DFT results

Compound & Space group & System & Functional & Remark & Net moment [μB per atom] & measured \\
\hline
Ag2MnCr2S6 & C2/m & - & HLE16 & - & 0.82 & - \\
Na2AuCoO4 & Amm2 & (010) surface, 3.6 Å film & DFT-HSE06 & not the ground state & 0.25 & - \\
PdCo3Ti4 & R-3m & (11-20) face, 10.6-Å-thick slab & DFT-r2SCAN & doubtful & 0.16 & - \\
DyVO4 & I41/a & (001) surface, 8.3 Å film & DFT-PBEsol & - & 0.83 & - \\
RbNiBr3 & P63/mmc & - & WC & not the ground state & 0.40 & - \\
Co2RhMo & P3m1 & (11-20) face, 6.6-Å-thick slab & DFT-r2SCAN & - & 0.97 & - \\
TiAl3-type Pd3V & - & (100) face, 3.8-Å-thick slab & BLYP & not the ground state & 0.54 & - \\
NiPt2Co & Pmm2 & (110) face, 8.6-Å-thick slab & DFT-PBEsol & - & 0.85 & - \\
PdPtCo2 & P4/nmm & (100) face, 8.0-Å-thick slab & GAM & - & 1.17 & - \\
FeCuSb & P4/nmm & - & r2SCAN+rVV10 & - & 0.87 & saturation moment per atom = 0.5667 μB (polycrystal, 2 K, SQUID magnetometry) \\
Fe2NiSe4 & C2/m & - & r2SCAN+rVV10 & doubtful & 0.69 & - \\
AlCo2 & Cmmm & - & optB88-vdW & - & 0.62 & - \\
Ti4FeNi & Cmmm & (010) surface, 14.3 Å film & DFT (LDA) & - & 0.00 & - \\
CoCu & R-3m & - & HISS & - & 0.90 & - \\
GaPtDy & Pnma & - & r2SCAN+SOC & - & 1.61 & - \\
copper(II) hexafluorosilicate & P-1 & - & TM & - & 0.12 & - \\